Simulation summary

| crystal | space group | case | method | remark | largest atomic spin magnetic moment [μ_B] | observed |
|---|---|---|---|---|---|---|
| VNbO4 | P-42_1m | magnetic ordering: ferromagnetic | r2SCAN | - | 1.752 | - |
| CsRbV2F10 | Pmc2_1 | - | r2SCAN | - | 0.960 | - |
| CrCuPb2Bi | P4_2/mnm | - | PBE | - | 3.640 | - |
| silver chromium diselenide | R3m | alternating spin-up and spin-down (10-11) planes | LDA | - | 2.949 | AgCrSe2 (R3m): ordered moment 2.53 μB (for Cr, at 1.5 K, by neutron diffraction, on a powder) |
| Hf2ZrVS8 | P-3m1 | - | HSE06 | - | 1.088 | - |
| Li2FeGe2O6 | Fdd2 | - | r2SCAN | - | 3.590 | - |
| Eu3Co7Ni2Ga6 | Amm2 | - | PBE+U | - | 6.720 | - |
| Na4LiCoO4 | Pmn21 | - | r2SCAN | - | 2.860 | - |
| CdMn2ZnS4 | Pm | - | PBEsol | not the ground state | 4.215 | - |
| KBaCoO3 | Cmce | - | r2SCAN | - | 2.790 | - |
| Fe3GaO6 | R3 | +1% biaxial strain in the (0001) plane, other dimensions held | PBEsol | - | 4.004 | - |
| CaCu3V4O12 | C2/m | - | r2SCAN | - | 0.880 | - |
| Mg2CrIr5B2 | P4/mbm | - | PBE | - | 1.660 | - |
| Re2SeTe3 | P3m1 | - | r2SCAN | doubtful | 1.027 | - |
| Mn5Sn3Ge4 | I4mm | - | PBE | - | 2.400 | - |
| K6Co2O5 | P4_2/mnm | - | r2SCAN | - | 2.460 | - |